1. Ti4CN3 (space group Cmmm): PBEsol cell volume per atom 9.4 Å^3/atom
2. tetragonal AlNi$_{12}$P$_3$ (space group P4/mmm, #123), at 12 GPa: r²SCAN cell volume per atom 10.0 Å^3/atom
3. tetragonal PoCl$_2$ (space group P4/mmm, #123), Pmmm initial structure: HSE06 cell volume per atom 27.6 Å^3/atom; vs observed: PoCl2 (Pmmm): volume 23.77 Å³/atom (diffraction)
4. rhombohedral Ga$_4$CdSb$_4$S (space group R3m, #160): vdW-DF2 cell volume per atom 32.1 Å^3/atom
5. tetragonal HfCuN$_2$ (space group I4$_1$/amd, #141): r²SCAN cell volume per atom 11.3 Å^3/atom
6. monoclinic Ga$_2$InSe$_4$ (space group Pm, #6): rev-vdW-DF2 cell volume per atom 23.7 Å^3/atom
7. monoclinic NbTaMo$_2$As$_6$ (space group Cm, #8), at 6 GPa: PET-MAD-S 1.6 (machine-learned potential) cell volume per atom 17.5 Å^3/atom
8. triclinic C$_{10}$H$_6$Br$_2$AgI$_4$N$_2$ (space group P$\bar{1}$, #2), at 2 GPa: rVV10 cell volume per atom 16.2 Å^3/atom
9. rhombohedral Al$_4$Ga$_3$P$_6$As (space group R3m, #160), (0001)-plane biaxial strain: +3.6%: MACE-MPA-0 (machine-learned potential) cell volume per atom 22.2 Å^3/atom
10. tetragonal SnZn$_3$Cu$_{12}$ (space group P4/mmm, #123), at 4 GPa: MACE-MPA-0 (machine-learned potential) cell volume per atom 12.6 Å^3/atom
11. 1T-NbSe$_2$: GFN1-xTB (tight binding) cell volume per atom 17.3 Å^3/atom; vs observed: NbSe2 (P-6m2): volume 21.56 Å³/atom (diffraction)
12. tetragonal Rb$_2$TeO$_2$F$_4$ (space group I4/m, #87), -2.25% axial strain in the [100] direction: LDA cell volume per atom 16.4 Å^3/atom